First-principles data

- Al₂Ta₃C in P4₁32, Cd substitutional on Al, 1 in every 8 substituted: r²SCAN+rVV10 substitutional energy 1.1 eV
- Ti3Rh4Au in R-3m, (10-10) surface, 6.3 Å film: HSE06 density of states within about 0.2 eV of the Fermi energy 0.469 states/eV per atom
- Ta₂HfK₃O₉ in P3̄m1, neutral K-site vacancy (site 1 of 2), 45 atoms per supercell: r2SCAN mean outward relaxation of the nearest neighbours around the defect 0.037 Å, maximum change in position of a host atom 0.044 Å
- VMoSe₂Te₂ in Pm, 2D form, 3 layers thick: r²SCAN+rVV10 average nearest-neighbor distance 2.569 Å, geometric thickness (center to center of the outermost atoms) 16.99 Å, mean interlayer d-spacing 6.791 Å
- Zn₄BeS₅ in R3m: HSE06 a-axis length 3.758 Å, unit-cell parameter c 46.19 Å, crystal density 3.800 g/cm3, average nearest-neighbor distance 2.270 Å, shortest interatomic distance 2.085 Å
- Al₃InN₃P in Pm, Sb substitutional on P, 1 in every 4 substituted: r2SCAN (remark: doubtful: the k-points may have missed a band edge, or a crossing of bands) calculated gap between the highest occupied and lowest unoccupied levels 0.095 eV
- WMoS2Te2 in R3m, Bi substituting for S (next to 3 Mo), 1 in 8: r²SCAN+rVV10 (remark: doubtful: the moment doesn't fit the electron count, so bands are partly filled on this k-mesh) total magnetic moment per cell 0.778 μB, maximum site-projected spin moment 0.125 μB
- Al₈Cu₃Ru in Pm3̄m, Li substitutional on Cu, 1 in every 6 substituted: HSEsol density of states within about 0.4 eV of the Fermi energy 0.341 states/eV per atom
- CsRbMgI4 in I4mm: HSE06 Hill shear modulus 5.27 GPa, E_Hill 13.80 GPa, ΔH_mix relative to Cs₂MgI₄ (I4/mmm) and Rb₂MgI₄ (I4/mmm) 1.182 meV per atom, polycrystalline longitudinal elastic wave velocity vl 2.215 km/s
- Y₈CTe₄Se₃ in R3̄m, neutral C antisite on the Se site, pure-element reservoirs, 32-atom supercell: r2SCAN formation energy E_f 2.6 eV
- cubic Al₃Ti, Cu substitutional on Ti, 1 in every 8 substituted: r2SCAN density of states within about 0.4 eV of the Fermi energy 0.454 states/eV per atom
- orthorhombic CoEuO₃: PBEsol a-axis length 5.288 Å, b lattice parameter 7.447 Å, unit-cell parameter c 5.247 Å, crystal density 8.322 g/cm3, average nearest-neighbor distance 1.986 Å, shortest interatomic distance 1.904 Å [measured: a = 5.372, b = 7.479, c = 5.257 Å (295 K, powder XRD, on the paper's own axes)]